Simulation summary

Task: estimate the PBEsol result for HfCoSi [F-43m] (-0.75% biaxial strain in the (110) plane).
Answer: mean atomic volume 15 Å³/atom

Task: estimate the vdW-DF-cx result for AgCu3O2 [R-3m].
Answer: lowest q = 0 optical phonon frequency ν_opt (minus sign if imaginary) 60.72 1/cm

Q: What does PET-OMat-S (machine-learned potential) give for KFeTe2 [#15]?
A: The bulk modulus K is 14 GPa.

Task: estimate the PBE result for YGa2N3 [#71].
Answer: calculated direct gap E_g,dir 0.778 eV

Task: estimate the HSE06 result for CaMg2PBi [P3m1].
Answer: calculated VBM–CBM gap 1.2 eV

Task: estimate the PET-OMat-S (machine-learned potential) result for TiSiC2 [#186].
Answer: elastic stiffness constant C44 57.07 GPa, ν_H 0.307, polycrystalline longitudinal sound velocity 9.060 km/s, v_t (polycrystal) 4.784 km/s and Θ_D (elastic) 697.5 K

Q: What does HSE06@PBE give for InAl2N3 [P63mc] (+2.25% shear strain between [1-100] and [0001])?
A: The calculated VBM–CBM gap is 2.4 eV.

Task: estimate the rigid-ion Morse (force field) result for clinoenstatite (magnesium metasilicate) [#14] ((010)-plane biaxial strain: -1.6%).
Answer: energy relative to the unstrained structure 3.850 meV/atom and mean in-plane normal stress in the tension-positive convention -3.745 GPa

Q: What does MACE-MPA-0+D3(BJ) (machine-learned potential) give for K2SrH2Br2 [#123]?
A: The mean atomic volume is 32 Å³/atom.

Task: estimate the PBEsol result for hexagonal silver oxide [#164] ((0001)-plane biaxial strain: +4.5%) (remark: without LO-TO splitting).
Answer: maximum zone-center phonon frequency (no LO-TO splitting) 309 1/cm
Experiment gives unstrained Ag2O (Pn-3m) a highest zone-centre phonon of 540 cm⁻¹ (powder, 300 K, far-infrared absorption).

Task: estimate the PBE+D3 result for ordered Ga0.4Al0.6P0.6As0.4 [#8] (remark: doubtful: it includes the strain energy of another functional's geometry).
Answer: ΔE_f -0.5 eV per atom

Q: What does PET-OMat-S (machine-learned potential) give for FePb2TaO6 [#12]?
A: The modulus of rigidity (Hill average) is 51.28 GPa, the Young's modulus (Voigt–Reuss–Hill average) is 126.4 GPa, the ν_H is 0.233, the polycrystalline longitudinal sound velocity is 3.932 km/s, the v_t (polycrystal) is 2.321 km/s and the Θ_D (elastic) is 325.3 K.